Simulation summary

1. trigonal In4Al2AsSb5 [No. 156]: DFT (LDA) E_form -0.13 eV atom⁻¹
2. Sr2PdZnN [P4/mmm]: DFT-HSE06 density of states N(E) averaged over approximately E_F ± 0.2 eV 0.336 states/eV per atom, Hill-averaged shear modulus G_H 31.76 GPa, aggregate Young's modulus Y (VRH) 79.74 GPa, C11 96.86 GPa, C12 27.65 GPa, C13 31.74 GPa
3. α-V2O5 [Pmmn]: DFT-r2SCAN lowest Γ-point phonon frequency excluding acoustic modes (imaginary reported as negative) 66.02 cm^-1, average high-frequency dielectric constant 5.008, n_∞ (orientational average) 2.238 [experiment: electronic permittivity = 4, refractive index = 2.42]
4. MgSc2HfO6 [R3]: DFT-r2SCAN (remark: doubtful: two programs disagree under PBEsol) m_h* (harmonic average over directions) 5.620 m0
5. tetragonal BaZnGa2Si [No. 119]: DFT-r2SCAN ρ_0 × λ (∥ c) 46.65 10⁻¹⁶ Ω m²
6. tetragonal CuLu3Sb2Te2 [No. 115]: WC (remark: doubtful: it includes the strain energy of another functional's geometry) E_form -0.50 eV atom⁻¹
7. HfInS [P4/nmm]: rev-vdW-DF2 E_form -0.81 eV atom⁻¹
8. MgIn2 [Cmmm]: PET-OMAD-S (machine-learned potential) Γ-point frequency of the computational cell's topmost phonon branch 237.5 cm^-1
9. orthorhombic InAlN2 [No. 31], uniaxial [010] strain of -1.6%: PBEsol on HSE06 bands + SOC mean mobility of electrons over crystal directions at 300 K 678.5 cm²/Vs, electron mobility parallel to the applied stress at 300 K 785.9 cm²/Vs, average electron mobility perpendicular to the stress at 300 K 624.9 cm²/Vs, directionally averaged hole mobility at 300 K 46.40 cm²/Vs, longitudinal hole mobility μ_h (along the stress, T = 300 K) 12.99 cm²/Vs, average hole mobility perpendicular to the stress at 300 K 63.11 cm²/Vs
10. trigonal Au2AgSn2 [No. 156], in the Pd2AgSn2 lattice: DFT-HSE06 computed electronic band gap 0.00 eV
11. monoclinic NaAl2S3I [No. 8]: mTASK computed minimum direct energy gap 4.449 eV
12. CrB-type yttrium monosilicide, uniaxial [100] strain of -1.6%: DFT-r2SCAN lattice parameter a 4.218 Å, b 10.59 Å, length of lattice vector c 3.859 Å, density 4.507 g/cm3, average nearest-neighbor distance 2.722 Å, shortest Si–neighbor distance in the first coordination shell 2.503 Å [experiment: YSi (orthorhombic Cmcm): a = 4.26, b = 10.53, c = 3.83 Å (300 K, powder XRD, on the paper's own axes); unstrained YSi (BCr type, Cmcm): density = 4.54 g/cm³]
13. orthorhombic RbKS [No. 62]: DFT-HSE06 computed electronic band gap 3.24 eV
14. rocksalt indium monotelluride, uniaxial [111] strain of -3%: DFT-PBEsol (remark: without LO-TO splitting) top zone-centre optical mode 93 cm^-1
15. cubic MgZrIrGa [No. 216]: DFT-HSE06 atomic volume 16.3 Å^3/atom
16. magnesium aluminate spinel [No. 227]: DD-r2SCANH computed electronic band gap 9.15 eV
17. orthorhombic Cu2ZnSiSe2Te2 [No. 42]: DFT-PBEsol atomic volume 23.3 Å^3/atom
18. monoclinic AuAlS2 [No. 13]: DFT-r2SCAN lowest Γ-point phonon frequency excluding acoustic modes (imaginary reported as negative) 47.93 cm^-1
19. tetragonal CuHg2GaS4 [No. 82]: PET-OMAD-S (machine-learned potential) atomic volume 21.5 Å^3/atom
20. monoclinic Cu2ZnGeS3Te [No. 8]: WC (remark: doubtful: it includes the strain energy of another functional's geometry) E_form -0.37 eV atom⁻¹
21. HgAlSBr [P3m1]: SOGGA average high-frequency dielectric constant 6.179, n_∞ (orientational average) 2.486
22. tetragonal CuSnP2 [No. 122]: DFT-PBEsol computed electronic band gap 0.00 eV
23. tetragonal SrBa3S4 [No. 123]: DFT-r2SCAN m_h* (harmonic average over directions) 0.620 m0
24. Ga2SnTe [I-42d]: DFT-r2SCAN computed minimum direct energy gap 0.283 eV